## anatase TiO2 (space group I41/amd), +1.5% uniaxial strain along [100]
HSE06 results
computed smallest direct gap: 3.939 eV
expt.: unstrained TiO2 (anatase, I41/amd): smallest direct gap = 3.98 eV (experiment quoted from earlier work)